Calculated properties

crystal	space group	system	method	result	measured
MgCdZnS3	R3m	+2% uniaxial strain along [11-20], other dimensions held	r2SCAN	lowest zone-centre optic mode frequency (negative when imaginary) 46.20 cm^-1; one-third of the trace of the high-frequency dielectric tensor 4.817; orientationally averaged refractive index in the long-wavelength limit 2.195	-
Cs2K2ZnP2	R-3m	-	PBEsol	lowest zone-centre optic mode frequency (negative when imaginary) 40.57 cm^-1	-
Zn2SiO4	Pbam	-	PET-MAD-S 1.6+D3(BJ) (machine-learned potential)	lowest zone-centre optic mode frequency (negative when imaginary) 80.26 cm^-1; average lattice thermal conductivity at 300 K 7.304 W/m-K; Tr(κ_L)/3 at 300 K with zero isotopic mass variance 7.409 W/m-K	-
Hg7S2Se2Te3	C2/m	-	MACE-MPA-0 (machine-learned potential)	lowest zone-centre optic mode frequency (negative when imaginary) -83.38 cm^-1	-
Pd2Au	I4/mmm	-	PET-OMat-S (machine-learned potential)	lowest zone-centre optic mode frequency (negative when imaginary) 89.17 cm^-1	-
Ca2CdSe3	Immm	-	vdW-DF3-opt2	lowest zone-centre optic mode frequency (negative when imaginary) -62.24 cm^-1	-
Cd3Zn4Te7	R3m	-	r2SCAN	lowest zone-centre optic mode frequency (negative when imaginary) 18.59 cm^-1	-
VNi6Sn	P4/mmm	-	PBEsol	lowest zone-centre optic mode frequency (negative when imaginary) 121.6 cm^-1	-
Sn5GeSi4C2	Cm	+2% biaxial strain in the (001) plane	PET-MAD-S 1.6 (machine-learned potential)	lowest zone-centre optic mode frequency (negative when imaginary) 64.77 cm^-1	-
TaWMo2S8	P3m1	-	r2SCAN+D3(BJ)	lowest zone-centre optic mode frequency (negative when imaginary) 18.21 cm^-1	-
Cu2ZrP2	P-3m1	ε_[0001] = +1.5%, uniaxial	LDA	lowest zone-centre optic mode frequency (negative when imaginary) 112.2 cm^-1	-
Cu2O	Pn-3m	-	PBEsol	lowest zone-centre optic mode frequency (negative when imaginary) 68.02 cm^-1	-
m-HfO2	-	under +1.12% shear between [001] and [010]	r2SCAN	lowest zone-centre optic mode frequency (negative when imaginary) 112.5 cm^-1; one-third of the trace of the high-frequency dielectric tensor 4.541; orientationally averaged refractive index in the long-wavelength limit 2.131	HfO2 (monoclinic, P21/c): refractive index 2.01 (film, at 550 nm, spectroscopic ellipsometry); unstrained HfO2 (phase not stated): electronic permittivity 4 (from refractive index squared)
MgSiPSb	I212121	-	BEEF-vdW	lowest zone-centre optic mode frequency (negative when imaginary) 78.21 cm^-1	-
DyY2Si6	R-3m	-	PET-OMat-S (machine-learned potential)	lowest zone-centre optic mode frequency (negative when imaginary) 79.46 cm^-1	-
Mg2Cd3Se2Te3	Imm2	at 2 GPa	r2SCAN	lowest zone-centre optic mode frequency (negative when imaginary) 28.04 cm^-1; one-third of the trace of the high-frequency dielectric tensor 5.998; orientationally averaged refractive index in the long-wavelength limit 2.449	-